DFT results

Task: estimate the LDA result for ordered Ge0.5Si2.5N4 (No. 82) (-0.75% uniaxial strain along [110]).
Answer: energy relative to the unstrained cell 0.667 meV/atom and uniaxial stress, positive in tension -2.775 GPa

Q: What does LDA give for AgAl (No. 227)?
A: The volume is 16.2 Å³/atom.
When AgAl (R-3m) is measured, the volume is 17.18 Å³/atom (diffraction).

Task: estimate the HSE06 result for Ba2ScTaO6 (No. 123).
Answer: calculated band gap 2.39 eV
Measurements on Ba2ScTaO6 (Fm-3m) find a band gap of 4.66 eV (powder, diffuse reflectance).

Task: estimate the PBE result for SiGe (P63/mmc).
Answer: volume 18.4 Å³/atom

Task: estimate the PBE0 result for Sc4InAlN6 (No. 12).
Answer: calculated smallest direct gap 2.840 eV

Q: What does HSE06@PBE give for an ultrathin sheet of PbSnS2 (remark: doubtful)?
A: The electron affinity is 3.16 eV.

Task: estimate the MS2 result for Ti2NbVSi4 (No. 25) (remark: doubtful: it includes the strain energy of another functional's geometry).
Answer: formation energy -0.34 eV/atom

Task: estimate the GFN1-xTB (tight binding) result for NbSi3C4 (No. 156) (remark: without LO-TO splitting).
Answer: highest zone-center phonon frequency 798 cm-1

Task: estimate the PET-OMat-S (machine-learned potential) result for LiAsCr4O8 (No. 119) (+1% biaxial strain in the (001) plane) (remark: doubtful).
Answer: energy relative to the unstrained cell 1.493 meV/atom and mean in-plane stress, positive in tension 2.064 GPa

Task: estimate the PBE+U result for EuHfCu7 (No. 12).
Answer: net magnetic moment 0.80 μB/atom

Task: estimate the PBEsol result for Co2PtNiSi4 (No. 6) (+2% biaxial strain in the (010) plane).
Answer: volume 12.5 Å³/atom

Q: What does MACE-MPA-0 (machine-learned potential) give for NbSb2 (No. 12)?
A: The volume is 22.7 Å³/atom.
In the lab, NbSb2 (C2/m) shows a volume of 22.35 Å³/atom (diffraction).

Q: What does GFN1-xTB (tight binding) give for ordered MoS1.75Se0.25 (No. 8) (-1.6% biaxial strain in the (100) plane) (remark: doubtful: it relaxed to a cell whose proportions differ from the given one's by over 8%)?
A: The energy relative to the unstrained cell is 5.480 meV/atom and the mean in-plane stress, positive in tension is -3.093 GPa.

Task: estimate the GFN1-xTB (tight binding) result for ordered Sn0.3Ge0.7 (No. 160) (remark: without LO-TO splitting).
Answer: highest zone-center phonon frequency 248 cm-1

Q: What does WC give for rock-salt PbSe (Fm-3m) (remark: without LO-TO splitting)?
A: The highest zone-center phonon frequency is 52 cm-1.
Experiment gives PbSe (Fm-3m) a zone-centre TO phonon of 43.6 cm⁻¹ (far-infrared reflection).

Q: What does r2SCAN give for ordered W0.5Mo0.5Ge0.5Si1.5 (No. 38) (-2.25% uniaxial strain along [001])?
A: The calculated band gap is 0.00 eV.